Computed values

[PBE+U] HfSiO4 (space group C2): volume = 22 Å³ per atom [lab value: HfSiO4 (I41/amd): volume 10.73 Å³/atom (diffraction)]